Q: What does HSE06 give for trigonal Al6N2P3As (P3m1)?
A: The elastic Debye temperature θD is 532.6 K.

Q: What does PBEsol give for tetragonal Ta2SiP (P4mm)?
A: The elastic Debye temperature θD is 393.2 K.

Q: What does HSE06 give for orthorhombic TaNbTi (Imma)?
A: The elastic Debye temperature θD is 253.7 K.
As measured, TaNbTi (alloy, Im-3m) has a Debye temperature of 222 K (calorimetric, T³ term of normal-state heat capacity).

Q: What does PBEsol give for YScSe2 (P4/mmm)?
A: The elastic Debye temperature θD is 309.6 K.